Calculated properties

Crystal; Space group; Theory; Volume [Å³ per atom]; expt.
monoclinic UAgK2Cl8; P2/m; r2SCAN+U; 34; -
tetragonal IrRuLaP2; I-4m2; DFT (r2SCAN); 18; -
tetragonal AuPd9Zr2; P4/mmm; DFT (r2SCAN); 16; -
monoclinic C14H18I2N2P2; P2_1; r2SCAN+rVV10; 11; -
orthorhombic InPt2Ge; Pbcm; DFT (r2SCAN); 18; -
orthorhombic CoZr2Hf; Cmcm; DFT (r2SCAN); 20; -
Ta3Cr8In; P3m1; DFT (r2SCAN); 14; -
monoclinic Pb3K2Br8; C2/m; r2SCAN+rVV10; 39; -
triclinic CdNaK2I6; P1; r2SCAN+rVV10; 40; -
Mg3Ag2Ga2; Immm; DFT (r2SCAN); 18; -
trigonal Zn6PdCa2; P-3m1; DFT (r2SCAN); 18; -
monoclinic Pt3RhTi4; Pm; DFT (r2SCAN); 16; -
Sr4In3Sn; Pmm2; DFT (r2SCAN); 36; -
Rb2KLaBr6; P21/c; r2SCAN+rVV10; 38; -
monoclinic PtNb2Se6; C2/m; r2SCAN+rVV10; 22; -
rhombohedral PuRaF6; R-3m; DFT (r2SCAN); 28; -
orthorhombic ZnFe2Cr; Cmmm; DFT (r2SCAN); 12; -
MnRh2Ir; I-4m2; DFT (r2SCAN); 14; -
orthorhombic CaSb2O9P2; Pnma; DFT (r2SCAN); 14; -
tetragonal InPtY2; P4/mmm; DFT (r2SCAN); 24; -
monoclinic Ga5Mg2; C2/m; DFT (r2SCAN); 18; -
tetragonal ZnAu4Pd4; I4/mmm; DFT (r2SCAN); 16; -
K2SiO3; Cmce; DFT (r2SCAN); 16; K2SiO3 (P21/c): volume = 16.80 Å³/atom (diffraction)
triclinic C26H20N6O12; P-1; r2SCAN+rVV10; 10; -